First-principles data

AgAlTe2 in R-3m by DFT-PBE -> atomic volume 25.0 A^3/atom [measured: AgAlTe2 (I-42d): volume 29.31 Å³/atom (diffraction)]